At the PBE level, Cr3GeN in R-3m shows a calculated VBM–CBM gap of 0.00 eV.
According to HSE06@PBE, MgZnO2 in Cm has a calculated VBM–CBM gap of 3.65 eV. As measured, Mg0.5Zn0.5O (alloy) has a band gap of 4.5 eV (film, metastable solid solution).
At the AM05 level, AgCu3O2 in No. 166 shows a calculated VBM–CBM gap of 0.67 eV.
At the PBEsol0 level, CuBiCl4 in C2/m shows a calculated VBM–CBM gap of 2.84 eV.
At the rSCAN level, PtSTe in P-6m2 shows a calculated VBM–CBM gap of 0.00 eV.
At the PBE level, MgCdSe2 in No. 156 (+1.5% equibiaxial strain in (11-20), other strain components zero) shows a calculated VBM–CBM gap of 1.19 eV.
According to HSE06@PBE, SnGeSeTe in No. 6 (external pressure of 1.5 GPa) has a calculated VBM–CBM gap of 0.37 eV.
At the MS2 level, In4PAs3 in No. 215 ([111] axis strained uniaxially by +0.8%) shows a calculated VBM–CBM gap of 0.18 eV.
According to SCAN, Ga2AlP2As in No. 156 has a calculated VBM–CBM gap of 1.84 eV.
At the GW (G₀W₀@PBE) level, CsBe2BO3F2 in No. 155 shows a calculated VBM–CBM gap of 8.70 eV. As measured, it has an optical gap of 8.23 eV (UV absorption edge).
According to HSE06@PBE, defect chalcopyrite ZnIn2Te4 (+1.6% equibiaxial strain in (001), other strain components zero) has a calculated VBM–CBM gap of 1.40 eV. Experiment gives unstrained ZnIn2Te4 (I-4) a band gap of 1.4 eV (indirect, photoconductivity).
According to PBE, YSc2Ga3N6 in P3m1 has a calculated VBM–CBM gap of 0.79 eV.
At the GW (G₀W₀@PBE) level, GeO2 in No. 141 shows a calculated VBM–CBM gap of 4.56 eV. Experiment gives GeO2 (rutile, P42/mnm) a band gap of 4.6 eV.
According to LDA, wurtzite SiC (wurtzite input cell) has a calculated VBM–CBM gap of 2.12 eV. Measurements on it find a band gap of 3.2 eV (2H).
According to PBE0@PBE, α-Ga2O3 in R-3c has a calculated VBM–CBM gap of 4.74 eV. When Ga2O3 (R-3c) is measured, the band gap is 5.1 eV (α, corundum).
According to HSE06, Ca2FeH6 in No. 225 (at the lattice parameters of Ca2OsH6) has a calculated VBM–CBM gap of 3.81 eV.
At the PBE+D3(BJ) level, VSnS4 in P-3m1 (+2% uniaxial strain along [1-100]) shows a calculated VBM–CBM gap of 0.00 eV.
According to SCAN, Sr2RuTaO6 in No. 123 has a calculated VBM–CBM gap of 0.00 eV.
According to LDA, 10H-ZnS ([0001] axis strained uniaxially by +4.5%) has a calculated VBM–CBM gap of 2.05 eV. Measurements on ZnS (phase not stated) find a band gap of 3.8 eV (n-type).
At the HSE06 level, marcasite FeS2 in No. 58 shows a calculated VBM–CBM gap of 2.03 eV.
According to r²SCAN+rVV10, YbMg2Bi2 in No. 164 (-2.4% equibiaxial strain in (0001)) (remark: 4f levels left out) has a calculated VBM–CBM gap of 1.04 eV. In the lab, unstrained YbMg2Bi2 (P-3m1) shows a band gap of 0.3 eV (powder, thermal gap from Arrhenius fit of intrinsic resistivity).
According to r2SCAN, Hf2ZrTiO8 in Pmm2 (at 1.5 GPa) has a calculated VBM–CBM gap of 3.08 eV.
At the LDA level, SnBi2Te4 in No. 166 shows a calculated VBM–CBM gap of 0.27 eV.
According to PBE+D3(BJ), CdZnSi2O6 in No. 146 (+4.5% equibiaxial strain in (0001)) has a calculated VBM–CBM gap of 2.46 eV.
According to LDA, nevskite (BiSe) (+1.5% equibiaxial strain in (0001), other strain components zero) has a calculated VBM–CBM gap of 0.00 eV.
According to HSEsol, MgSnAs2 in No. 46 has a calculated VBM–CBM gap of 0.00 eV.
At the GW (G₀W₀@PBEsol) level, In3GaS6 in R3 (+1.5% uniaxial strain along [11-20]) (remark: doubtful: the step to a band edge, which was taken from another method's bands, may not hold here) shows a calculated VBM–CBM gap of 0.64 eV.
At the HSE06 level, ScAl3N4 in No. 6 shows a calculated VBM–CBM gap of 4.94 eV.
At the PBEsol level, Pd3Ag3Sn2 in No. 25 (-1.6% equibiaxial strain in (100)) shows a calculated VBM–CBM gap of 0.00 eV.
At the PBE0 level, InGaSb2 in No. 156 (remark: doubtful: the step to a band edge, which was taken from another method's bands, may not hold here) shows a calculated VBM–CBM gap of 0.20 eV. In the lab, Ga0.5In0.5Sb (alloy, F-43m) shows a band gap of 0.43 eV.
According to revTPSS, MgZn2O3 in No. 156 has a calculated VBM–CBM gap of 1.14 eV. In experiments on MgZn2O3 (alloy, P63mc), the band gap is 3.99 eV (film, optical transmission).
At the PBEsol level, Ni3GeSi2 in No. 6 (+2% [001] uniaxial strain, lateral dimensions fixed) shows a calculated VBM–CBM gap of 0.00 eV.